| crystal | space group | case | method | remark | result | lab value |
|---|---|---|---|---|---|---|
| Al₂BAs₃ | Imm2, no. 44 | [001], [100] shear strain component = +1.5% | PET-MAD-S 1.6 (machine-learned potential) | - | energy difference ΔE with respect to the unstrained lattice 1.080 meV/atom; tangential stress 1.130 GPa | - |
| sodium monoxide | Fd-3m, no. 227 | - | HSE06 hybrid DFT | - | density 0.842 g/cc; nearest-neighbor distance averaged over all atoms 2.149 Å; lattice constant a 9.925 Å; average Na-site bond length (2 nearest neighbors) 2.149 Å | Na2O (Fm-3m): density = 2.36 g/cm³ |
| Pd₂C | I4/mcm, no. 140 | - | r2SCAN meta-GGA | doubtful; without LO-TO splitting | highest-frequency Γ mode without LO–TO splitting 248 cm⁻¹ | - |
| PdGeTe3 | C2/m | - | rev-vdW-DF2 | - | V/N 29.9 Å^3/atom | - |
| ZrTi₂Se₆ | P-31m, no. 162 | - | r2SCAN+D3(BJ) | - | density 5.270 g/cc; nearest-neighbor distance averaged over all atoms 2.576 Å; lattice constant a 6.288 Å; lattice constant c 6.081 Å; average Ti-site bond length (6 nearest neighbors) 2.565 Å | - |
| η-AuSn₄ | Ccce, no. 68 | [001], [100] shear strain component = +5.4% | DFT (PBEsol) | - | calculated bandgap 0.00 eV | - |
| Ti3VO8 | Immm | - | MS-PBEl | - | largest local spin magnetic moment μ_spin 0.977 μ_B | - |
| SnSSe | Pm, no. 6 | - | rev-vdW-DF2 | - | E_form -0.42 eV atom⁻¹ | - |
| Na₂CuF₄ | P2₁/c, no. 14 | - | vdW-DF | - | net magnetic moment μ 0.14 μ_B/atom | - |
| HfTiVTe₆ | P3m1, no. 156 | - | optB88-vdW | doubtful: it includes the strain energy of another functional's geometry | E_form -0.61 eV atom⁻¹ | - |
| Hf₂Zr₂S₇Se | P3m1, no. 156 | -1% [0001] uniaxial strain | HSE06+D3 | - | calculated lowest direct bandgap 1.858 eV; directionally averaged hole effective mass (harmonic mean) 0.327 m₀; energy difference ΔE with respect to the unstrained lattice 0.276 meV/atom; uniaxial normal stress (compression negative) -0.254 GPa | - |
| KSbF4 | C2 | - | mTASK | - | calculated bandgap 6.12 eV | - |
| BaMn₂O₈ | P-3m1, no. 164 | - | r2SCAN+D3(BJ) | - | E_form -1.67 eV atom⁻¹ | - |
| Rb₂KCu₃As₂ | R-3m, no. 166 | - | DFT (PBEsol) | - | E_form -0.23 eV atom⁻¹ | - |
| CuInSTe | R3m, no. 160 | - | DFT (PBEsol) | - | E_form -0.28 eV atom⁻¹ | - |
| Pb₂SnTiO₆ | Fm-3m, no. 225 | +1.5% biaxial strain parallel to (001) | SevenNet-l3i5 (machine-learned potential) | - | energy difference ΔE with respect to the unstrained lattice 4.925 meV/atom; average in-plane stress (tensile positive) 3.864 GPa | - |
| Ru₃Ga | Fm-3m, no. 225 | - | r2SCAN meta-GGA | - | V/N 14.0 Å^3/atom | - |
| TiVPb₂S₈ | P-3m1, no. 164 | - | r2SCAN+D3(BJ) | - | density 4.978 g/cc; nearest-neighbor distance averaged over all atoms 2.537 Å; lattice constant a 3.602 Å; lattice constant c 22.86 Å; average Pb-site bond length (6 nearest neighbors) 2.627 Å | - |
| Gd₂PdAl₄Si₂ | I4/mmm, no. 139 | - | DFT (PBEsol) | - | near-Fermi-level density of states (DOS, window half-width ≈ 0.2 eV) 0.408 states/eV per atom; spin polarisation of the electronic states near the Fermi level -21.55 %; largest local spin magnetic moment μ_spin 6.796 μ_B | - |
| La₂PdZnSb₂O₂ | P-4m2, no. 115 | - | HSE06 hybrid DFT | - | near-Fermi-level density of states (DOS, window half-width ≈ 0.2 eV) 0.176 states/eV per atom | - |
| ScB₃N₄ | Amm2, no. 38 | - | MS2 | - | calculated bandgap 2.35 eV | - |
| H₈P₂ClF | F-43m, no. 216 | - | r2SCAN meta-GGA | - | E_form -0.36 eV atom⁻¹ | - |
| Ti₃Si₅Ge | C2, no. 5 | - | HSE06 hybrid DFT | - | V/N 14.2 Å^3/atom | - |
| zinc-blende GaN | F-43m | -2.4% uniaxial strain along [110] | GFN1-xTB (tight binding) | - | V/N 12.8 Å^3/atom | unstrained GaN (P63mc): volume = 11.52 Å³/atom (diffraction) |